Calculated properties

In the lab, LiCuIn2Se4 (alloy, I-42d) shows a band gap of 1.5 eV. With hybrid DFT (HSE06), we obtain for tetragonal LiCuIn2Se4 (I-42m, no. 121) a calculated band gap of 1.34 eV. With SCAN+rVV10, we obtain for trigonal CuAlF6 (P-3, no. 147) a magnetic moment of 0.16 μB/atom. With DFT (LDA), we obtain for monoclinic KLiZn3O4 (Cm, no. 8) (+1.5% (001) biaxial strain) a hole mass (harmonic mean over directions) of 1.110 m_e. With DFT-PBEsol, we obtain for φ-AgIn2 (I4/mcm, no. 140) a density of states within about 0.2 eV of the Fermi level of 0.391 states/eV per atom. Experiment gives PbMoO4 (I41/a) a volume of 14.90 Å³/atom (diffraction). Calculations on tetragonal PbMoO4 (I4_1/amd, no. 141) with DFT-PBEsol yield a volume of 16.9 Å³/atom. With hybrid DFT (HSE06), we obtain for rhombohedral KLiTlSb (R3m, no. 160) a volume of 32.9 Å³/atom. Calculations on trigonal RbNiO6I (P312, no. 149) (P = 1.5 GPa) with PBEsol+U yield an electron effective mass of 2.71 m_e. Calculations on monoclinic Li2In2SiS6 (Cc, no. 9) with DFT (r2SCAN) yield a shear modulus (Hill average) of 18.79 GPa, a Young's modulus (Hill average) of 46.69 GPa, a Poisson's ratio (Hill average) of 0.242, a longitudinal speed of sound in a polycrystal of 4.199 km/s and a transverse speed of sound in a polycrystal of 2.448 km/s. With DFT (r2SCAN), we obtain for orthorhombic Zr3Ga4 (Immm, no. 71) a lattice constant a of 3.823 Å, a lattice constant b of 3.910 Å, a lattice constant c of 17.46 Å, a density of 7.028 g/cm³ and a mean distance to the nearest neighbour of 2.589 Å. With SevenNet-0 (machine-learned potential), we obtain for tetragonal Gd2Pt5Si2 (P4/mmm, no. 123) (remark: without LO-TO splitting) a highest zone-center phonon of 439 cm-1. Calculations on monoclinic Ca2V3O8 (C2/m, no. 12) with SevenNet-l3i5 (machine-learned potential) yield a volume of 12.5 Å³/atom. Calculations on monoclinic Zn3Sn3Se5Te (C2/m, no. 12) with DFT (r2SCAN) yield a density of states within about 0.4 eV of the Fermi level of 0.228 states/eV per atom. Calculations on tetragonal Ag2UO4 (I4/mmm, no. 139) with DFT-PBEsol (remark: without LO-TO splitting) yield a highest zone-center phonon of 717 cm-1. With hybrid DFT (HSE06), we obtain for tetragonal Cs2MnF2I4 (I4/mmm, no. 139) a largest spin moment on one atom of 3.450 μB. In the lab, unstrained CuAlO2 (R-3m) shows a volume of 10.04 Å³/atom (diffraction). With LAK, we obtain for delafossite CuAlO2 (R-3m, no. 166) (+1% uniaxial strain parallel to [0001]) a volume of 10.2 Å³/atom. Calculations on triclinic HfZr2S5Te (P1, no. 1) (P1 ordered phase, 44% dissimilar pairs) with rev-vdW-DF2 yield a formation energy of -1.56 eV/atom.